Simulation summary

Crystal	Symmetry	Theory	Formation energy per atom [eV atom⁻¹]	experimental value
skutterudite cobalt triphosphide	-	LDA	-0.67	formation enthalpy = -48.9 kcal/mol (298 K)
perovskite rubidium manganese trifluoride	Pm-3m	PBE+U	-3.05	-
B2 ScIr	Pm-3m	B3LYP	-1.35	formation enthalpy = -179.4 kJ/mol, or -0.9297 eV/atom (powder, direct synthesis calorimetry)
tetragonal tungsten monoboride	-	GGA-PBEsol	-0.43	formation enthalpy = -17 kcal/mol (298 K)
YAl2	Fd-3m	r²SCAN+rVV10	-0.59	formation enthalpy = -160 kJ/mol (give or take 0.026, at 298 K, by high-temperature Calvet calorimetry)
Ti2Ga	P6_3/mmc	GGA-PBE	-0.40	formation enthalpy = -0.4042 eV/atom (powder, 298 K, direct synthesis calorimetry)
MgS	F-43m	RPBE	-1.39	MgS (Fm-3m): formation enthalpy = -82 kcal/mol, or -1.78 eV/atom
YGa	Cmcm	MS2	-0.72	formation enthalpy = -140 kJ/mol, or -0.74 eV/atom (powder, high-temperature direct synthesis calorimetry)
chalcostibite copper antimony disulfide	Pnma	GGA-PBEsol	-0.29	formation enthalpy = -126.9 kJ/mol (powder, 298 K, EMF with a Cu+ solid electrolyte)
potassium red bronze (KMo3O9)	-	B3LYP	-2.15	-
fluorite-type cobalt disilicide	-	MS2	-0.23	formation enthalpy = -24.6 kcal/mol (298 K)
RbAuI3	C2/m	r²SCAN+D3	-0.76	-
tetragonal platinum monosulfide	-	revPBE+D3	-0.39	formation enthalpy = -81.6 kJ/mol (cooperite)
ZrPt	Cmcm	r²SCAN	-1.22	formation enthalpy = -190 kJ/mol
rutile zinc difluoride	P4_2/mnm	SCAN	-2.57	formation enthalpy = -736.4 kJ/mol (298 K)
lorándite TlAsS2	-	r²SCAN	-0.33	-
CsSmCdSe3	Cmcm	vdW-DF3-opt2	-1.39	-
EuCdGeS4	Ama2	rev-vdW-DF2	-1.02	-
palladium thiophosphate	P-3m1	rev-vdW-DF2	-0.32	-
TlAgSe2	P-31m	rVV10	0.10	-
NiAs-type manganese arsenide	-	BEEF-vdW	-0.24	formation enthalpy = -57 kJ/mol (hexagonal, 298 K)
Ba9SrTi10O30	P4	HSE	-3.23	-
potassium peroxide	Cmce	PET-OMATPES (a learned potential that was trained on r²SCAN), at its own relaxed structure and not DFT's	-1.22	formation enthalpy = -494.1 kJ/mol (298.15 K)
CrB-type ZrPd	-	r²SCAN	-0.67	ZrPd (Cm): formation enthalpy = -122.6 kJ/mol, or -0.6353 eV/atom (high-temperature mixing calorimetry at 1400 K)